crystal	symmetry	case	method	remark	result	experiment
FeCoPt2	I-4m2	-	DFT-PBE	-	Drude plasma frequency for light polarized along c 5.216 eV; direction-averaged resistivity scaling figure of merit (ρ$_{0λ}$) 9.402 10⁻¹⁶ Ω m²; resistivity–mean free path product in the basal plane 10.17 10⁻¹⁶ Ω m²; ρ × λ parallel to the c axis 8.170 10⁻¹⁶ Ω m²	-
AgLi$_{5}$AlSn	R3m, #160	uniaxial strain ε = -0.8% along [0001]	DFT-PBEsol	-	DOS near E$_{F}$ (about ±0.2 eV) 0.322 states/eV per atom; energy difference ΔE with respect to the unstrained lattice 0.390 meV atom⁻¹; uniaxial normal stress (compression negative) -0.751 GPa	-
manganese(II) telluride	Fm-3m, #225	(111) in-plane biaxial strain of +1.5%	DFT-PBEsol	not the ground state	lattice constant a 5.621 Å; D$_{calc}$ 6.832 g cm⁻³; mean nearest-neighbor separation 2.810 Å; minimum first-shell distance around Te 2.810 Å; first-shell Te bond distance (max.) 2.810 Å; strain perpendicular to the (111) plane -1.389 %	unstrained MnTe (hexagonal, P63/mmc): density = 6 g/cm³ (298 K)
monoclinic Li$_{2}$MnO$_{3}$	-	uniaxial strain ε = -1.5% along [100]	RPBE	not the ground state	magnetic moment per atom 0.50 μ_B/atom	-
H$_{3}$OBr	-	2D sheet	DFT-PBE	-	lattice constant a 4.949 Å; lattice parameter b 5.956 Å; average distance from the Br site to its 3 nearest neighbors 2.058 Å	-
Li$_{2}$NiMn$_{3}$O$_{8}$	R-3m, #166	(0001) in-plane biaxial strain of +1%	DFT-PBE	not the ground state	lattice constant a 5.829 Å; c 14.41 Å; D$_{calc}$ 4.294 g cm⁻³; mean nearest-neighbor separation 1.937 Å; minimum first-shell distance around Mn 1.915 Å; first-shell Mn bond distance (max.) 1.963 Å	-
In$_{3}$P$_{2}$As	I-4m2, #119	(100) in-plane biaxial strain of -0.8%	DFT-PBEsol	-	calculated E$_{gap}$ 0.24 eV	-
TaMo$_{3}$As$_{4}$	Cmc2$_{1}$, #36	-	DFT-PBE	-	DOS near E$_{F}$ (about ±0.4 eV) 0.610 states/eV per atom	-
ScLuO3	P3m1	+3.6% biaxial strain in the (0001) plane	DFT-PBEsol	-	atomic volume 12.0 Å³/atom	-
rutile hafnium dioxide	-	-	PET-OMat-S (machine-learned potential)	-	atomic volume 12.7 Å³/atom	HfO2 (P21/c): volume = 11.53 Å³/atom (diffraction)
Hf$_{5}$SiN$_{8}$	R-3m, #166	P = 5 GPa	DFT-PBE	-	calculated E$_{gap}$ 1.12 eV	-
ordered Zr$_{0.5}$Ti$_{0.5}$Ge	Amm2, #38	-	DFT-PBE	-	atomic volume 17.8 Å³/atom	-
Sr$_{3}$Mn$_{8}$B$_{6}$	Fmmm, #69	-	DFT-PBE	-	lattice constant a 5.407 Å; lattice parameter b 9.779 Å; c 16.99 Å	-
CsPbBr3	Amm2	-	DFT-PBEsol	doubtful: it includes the strain energy of another functional's geometry	structural energy difference relative to the I4/mcm form 1.28 meV atom⁻¹	-
rock-salt TiN	Fm-3m	-1% uniaxial strain along [110]	MEAM (force field)	without LO-TO splitting	maximum zone-center phonon frequency (no LO-TO splitting) 555 cm-1	-
Li$_{6}$CuZn	P-6m2, #187	-	r2SCAN+D3(BJ)	doubtful: it includes the strain energy of another functional's geometry	E$_{f}$ -0.01 eV/atom	-
ScIn$_{2}$YN$_{4}$	P3m1, #156	(11-20) in-plane biaxial strain of -3%	DFT-HSE06	-	calculated min. direct gap 1.752 eV	-
BaPbSn$_{2}$O$_{6}$	P4/mmm, #123	P = 5 GPa	DFT-PBE	-	atomic volume 14.2 Å³/atom	-
Pb$_{2}$SnSe$_{2}$Te	I4mm, #107	-	GLLB-SC	-	harmonic average of the effective mass of holes over crystal directions 0.173 m_0	-
CoFe	Pm-3m	-2% uniaxial strain along [111]	rSCAN	-	atomic volume 11.2 Å³/atom	unstrained CoFe (Pm-3m): volume = 11.66 Å³/atom (diffraction)
TiTa	Cmmm, #65	-	PET-OMAD-S (machine-learned potential)	without LO-TO splitting	maximum zone-center phonon frequency (no LO-TO splitting) 187 cm-1	-
KCoZrF$_{7}$	Cmcm, #63	-	PBE+U	-	lattice constant a 6.604 Å; lattice parameter b 10.78 Å; c 8.235 Å	-
ordered AgTa$_{0.5}$Nb$_{0.5}$O$_{3}$	R-3, #148	uniaxial strain ε = +1% along [0001]	HSE06@PBE	-	calculated min. direct gap 3.477 eV	-
GaAl2BN4	Pmm2	at 4 GPa	rev-vdW-DF2	-	harmonic average of the effective mass of holes over crystal directions 1.300 m_0	-